crystal; space group; case; theory; result; measured
Li2Gd; Fd-3m; -; GGA-PBE; "largest atomic moment 7.29 μB; magnetisation 0.00 T; size of the spin polarisation at Fermi level 0.0 %; lead of parallel spins over the best other order -66 meV per magnetic atom"; -
AsNiTi₂; R3m; -; GGA-PBE; "shear modulus 38 GPa; Young's modulus 103 GPa"; -
Cr₂S₃; R3̄c; -; r²SCAN; formation energy -1.04 eV/atom; Cr2S3 (phase not stated): formation enthalpy -432.3 kJ/mol (298.15 K)
Cl₂PdSe₆; P2₁/c; -; DD-r2SCANH with spin-orbit coupling; excess of the least direct gap over the band gap by DD-r2SCANH 0.02 eV; -
Bi4NiCoO8; P4/n; -; r2SCAN+U; "largest atomic moment 2.51 μB; magnetisation 0.00 T; lead of parallel spins over the best other order -3 meV per magnetic atom"; -
U2As3; Pnma; -; GGA-PBE; formation energy -0.62 eV/atom; -
ClK₃O; Pm3̄m; -; GGA-PBE; formation energy -1.39 eV/atom; -
B₆Zr; Pm3̄m; spin polarization neglected; r²SCAN; volume 9.4 Å³/atom; -
Cr₃Cs₂F₁₀Li; P1̄; -; r2SCAN+U; formation energy -2.96 eV/atom; -
HfO₆SbY; P312; -; HSE; calculated band gap 5.14 eV; -
AgIrMg₂; Fm3̄m; -; r²SCAN; volume 16.0 Å³/atom; -
double perovskite MoNiO₆Sr₂; I4/m; -; r2SCAN+rVV10; calculated least direct gap 1.92 eV; -
BaPrNi2O6; R-3; -; r²SCAN; volume 12.0 Å³/atom; -
ClInO; R3̄m; -; HSEsol; calculated band gap 3.94 eV; -
kuksite (O₁₄P₂Pb₃TeZn₃); -; -; r2SCAN+rVV10; volume 13.6 Å³/atom; volume 13.74 Å³/atom (293 K, diffraction)
Cl₅RbTl₄; P4/m; -; r2SCAN+rVV10; calculated band gap 3.07 eV; -
AlBaHPb; P3m1; -; HSE; "calculated least direct gap 0.78 eV; density 6.18 g/cm³; energy above competing phases -35 meV/atom"; -
GeO₂; I4̄; -; HSE; calculated least direct gap 5.95 eV; GeO2 (rutile, P42/mnm): band gap 4.68 eV (10 K, optical absorption)
NiO₂Zn; I4₁/amd; -; r²SCAN; formation energy -1.34 eV/atom; -
L21 GaNbRu₂; -; -; r²SCAN; bulk modulus 252 GPa; -
BaO₄U; R3̄m; -; r²SCAN; volume 15.0 Å³/atom; -
Ba₄Fe₂O₉Zn₂; C2; -; r²SCAN; magnetic moment 0.00 μB/atom; -
BaMgZn; Pnma; -; GGA-PBE; formation energy -0.15 eV/atom; -
KNi5BeAs2; P4/mmm; -; r²SCAN; volume 15.0 Å³/atom; -
ScPtSi; Pnma; -; r²SCAN; "density 8.95 g/cm³; energy above competing phases -56 meV/atom; cohesive energy 6.06 eV/atom; states at Fermi level 0.36 per eV per atom"; -
CdNi₂O₆Te; R3; -; r2SCAN+U; "largest atomic moment 1.69 μB; magnetisation 0.00 T; lead of parallel spins over the best other order -29 meV per magnetic atom"; -
Mn4TaS8; P3m1; -; r²SCAN; "density 4.48 g/cm³; energy above competing phases 91 meV/atom; cohesive energy 4.32 eV/atom; states at Fermi level 0.31 per eV per atom"; -
BaBiCs; P4/nmm; -; r2SCAN+rVV10; "shear modulus 5 GPa; Young's modulus 13 GPa"; -
GdPd; Pm3̄m; -; r²SCAN; volume 21.9 Å³/atom; GdPd (Cmcm): volume 22.41 Å³/atom (diffraction)
Mn3Cl8; C2/m; -; r2SCAN+U+rVV10; formation energy -1.33 eV/atom; -
AsCrS₄; C2/m; -; GGA-PBE; magnetic moment 0.00 μB/atom; -
Fe₅Sb₄Ti₄; P4̄3m; -; r²SCAN; "largest atomic moment 2.65 μB; magnetisation 0.28 T; size of the spin polarisation at Fermi level 49 %"; -